DFT results

1. SrCoAsO6 (space group P312): r2SCAN+U and HSE06 elastic tensor component C11 250 GPa, elastic tensor component C12 105 GPa, elastic tensor component C13 62.0 GPa, elastic tensor component C33 143 GPa, elastic tensor component C44 44.7 GPa, elastic tensor component C15 22.6 GPa
2. Sr2MoO5 (space group P1), n-type carriers: r2SCAN + SOC absolute Seebeck coefficient S(T = 900 K) at doping level N = 1e+18 cm⁻³ -823 uV/K, absolute Seebeck coefficient S(T = 900 K) at doping level N = 1e+19 cm⁻³ -624 uV/K, absolute Seebeck coefficient S(T = 900 K) at doping level N = 1e+20 cm⁻³ -426 uV/K, absolute Seebeck coefficient S(T = 900 K) at doping level N = 1e+21 cm⁻³ -230 uV/K
3. Sr2AgSbO6 (space group P21/c): r2SCAN + SOC (remark: The undoped crystal's own electrons and holes change the coefficient by 10 μV/K or more up to 10¹⁸ per cm³ at 900 K, and the second set's often at heavier doping and lower temperature too. Those values hang on the gap, and on giving electrons and holes the same relaxation time. r2SCAN usually makes a gap too narrow. HSE06 gives these bands a gap of 2.50 eV) largest principal value of the undoped σ/τ tensor at 900 K 0.0047 ×10¹⁸ per Ω m s, relaxation-time-normalized conductivity at 900 K (undoped, second-highest principal value) 0.0011 ×10¹⁸ per Ω m s, σ/τ (no doping, third principal direction, T = 900 K) 0.00038 ×10¹⁸ per Ω m s
4. CaNb2O4 (space group Pbcm), n-type carriers: r2SCAN + SOC (S²σ/τ)_max at T = 300 K 15 ×10¹⁰ W/(m K² s), (S²σ/τ)_max at T = 600 K 30 ×10¹⁰ W/(m K² s), (S²σ/τ)_max at T = 900 K 43 ×10¹⁰ W/(m K² s)
5. MgZr4O9 (space group C2/m), valence-band holes: r2SCAN + SOC (remark: The holes are so heavy that they may hop rather than move in bands, which the calculation assumes) absolute Seebeck coefficient S(T = 600 K) at doping level N = 1e+18 cm⁻³ 726 uV/K, absolute Seebeck coefficient S(T = 600 K) at doping level N = 1e+19 cm⁻³ 528 uV/K, absolute Seebeck coefficient S(T = 600 K) at doping level N = 1e+20 cm⁻³ 331 uV/K, absolute Seebeck coefficient S(T = 600 K) at doping level N = 1e+21 cm⁻³ 147 uV/K
6. orthorhombic BiMnO3, temperature: 300 K: r2SCAN+U Λ_median of heat-carrying phonons 3.7 nm, median group speed of heat-conducting phonon modes 2.2 km s⁻¹, median relaxation time τ of the heat carriers 2.7 ps
7. Ce2CdO2Se2 (space group P42/nmc), temperature: 600 K: r2SCAN frequency at 50% cumulative lattice thermal conductivity 56 cm⁻¹, frequency at 90% cumulative lattice thermal conductivity 346 cm⁻¹
8. CaPtSi3 (space group I4mm): r2SCAN maximum phonon energy 52 meV
9. K3ScSb2O6 (space group P-3m1), temperature: 300 K: r2SCAN frequency at 50% cumulative lattice thermal conductivity 64 cm⁻¹, frequency at 90% cumulative lattice thermal conductivity 177 cm⁻¹
10. CaNiP4O12 (space group C2/c): r2SCAN+U and HSE06 frequency ω of the strongest infrared-active mode 1280 cm⁻¹, integrated intensity of the strongest infrared absorption band 1633 km/mol, ΣI_IR 12538 km/mol, maximum polar LO phonon wavenumber 1351 cm⁻¹
11. BaPr2CuO5 (space group P4/mbm), temperature: 600 K: r2SCAN Λ_median of heat-carrying phonons 5.2 nm, median group speed of heat-conducting phonon modes 2.5 km s⁻¹, median relaxation time τ of the heat carriers 2.4 ps
12. KBa4Sb3O (space group I4/mcm), at 300 K: r2SCAN+rVV10 κ_lat (a axis) 1.3 W/mK, κ_lat (b axis) 1.3 W/mK, κ_lat (c axis) 1.5 W/mK
13. Ir2Al9 (space group P21/c), Al(2p) photoemission peak, reference: aluminium, in space group 225: r2SCAN Fermi-referenced EB 72.58 eV, ΔBE -0.12 eV, core-level binding energy shift due to initial-state effects -0.31 eV, relaxation contribution to the binding energy shift 0.20 eV
14. InGa7N8 (space group Cm): r2SCAN large-polaron binding energy for holes 103 meV, electron Fröhlich polaron binding energy 35 meV
15. Ag6SnTe4 (space group Fmm2): r2SCAN+rVV10 vibrational free energy at 50 K 12 meV/atom, vibrational free energy at 100 K 1 meV/atom, vibrational free energy at 200 K -35 meV/atom, vibrational free energy at 298 K -84 meV/atom, vibrational free energy at 600 K -279 meV/atom, vibrational free energy at 1000 K -597 meV/atom
16. TaMo3 (space group Immm): PBEsol + SOC electron–phonon mass-enhancement parameter λ 0.25, Σλ_ν/λ for the three lowest phonon branches (ν = 1–3) 25 %, superconducting critical temperature Tc 0.00 K, Tc^aniso 0.00 K, γ (with electron-phonon mass enhancement) 5.3 mJ/(K² mol of formula units), D(EF) including both spins 0.45 per eV per atom
17. Nd3RuO7 (space group Amm2): r2SCAN mean on-site interatomic force constant (IFC) for Nd 206 N/m, mean on-site interatomic force constant (IFC) for Ru 526 N/m, mean on-site interatomic force constant (IFC) for O 173 N/m
18. YBO2Se (space group Cmc21): r2SCAN Raman shift of the strongest line 188 cm⁻¹, Raman peak area percent (strongest line) 39, differential Raman cross section per unit volume of the strongest line 100 ×10⁻⁹ per cm per sr, total Raman scattering efficiency 270 ×10⁻⁹ per cm per sr, average electronic permittivity εel 3.93
19. monoclinic Ba2TiO4: HSE06 electronic dielectric constant 3.46, n 1.86, Δn 0.046, below-gap reflectance 0.091, electronic polarizability αe 13.4 Å³ per formula unit [experiment: refractive index = 1.954 (at 589 nm, greatest principal value)]
20. ScSb3Te6 (space group R-3m), electrons: r2SCAN + SOC (remark: The undoped crystal's own electrons and holes change the coefficient by 10 μV/K or more up to 10¹⁸ per cm³ at 600 K and up to 10¹⁹ at 900 K, and the second set's often at heavier doping and lower temperature too. Those values hang on the gap, and on giving electrons and holes the same relaxation time. r2SCAN usually makes a gap too narrow. HSE06 gives these bands a gap of 0.87 eV) (S²σ/τ)_max at T = 300 K 9.7 ×10¹⁰ W/(m K² s), (S²σ/τ)_max at T = 600 K 22 ×10¹⁰ W/(m K² s), (S²σ/τ)_max at T = 900 K 33 ×10¹⁰ W/(m K² s)
21. inverse spinel NiFe2O4 (space group Imma): r2SCAN+U (remark: without LO-TO splitting) highest optical phonon frequency at Γ 701 cm⁻¹ [experiment: NiFe2O4 (alloy, Fd-3m): highest zone-centre phonon = 705 cm⁻¹ (295 K, polarized Raman)]
22. Sr2YCu2CoO7 (space group Ima2): r2SCAN+U and HSE06 (remark: signs depend on the cell's orientation) d15 coefficient 4.1 pC/N, d24 coefficient 1.1 pC/N, d31 coefficient 2.3 pC/N, d32 coefficient 0.0 pC/N, d33 coefficient -2.4 pC/N
23. Hf(AsO4)F (space group C2/m), n-type carriers: HSE06 + SOC absolute Seebeck coefficient S(T = 600 K) at doping level N = 1e+18 cm⁻³ -662 uV/K, absolute Seebeck coefficient S(T = 600 K) at doping level N = 1e+19 cm⁻³ -465 uV/K, absolute Seebeck coefficient S(T = 600 K) at doping level N = 1e+20 cm⁻³ -277 uV/K, absolute Seebeck coefficient S(T = 600 K) at doping level N = 1e+21 cm⁻³ -119 uV/K
24. ScNiC2 (space group P4/nmm): r2SCAN electron-phonon resistivity at 300 K 32 micro-ohm cm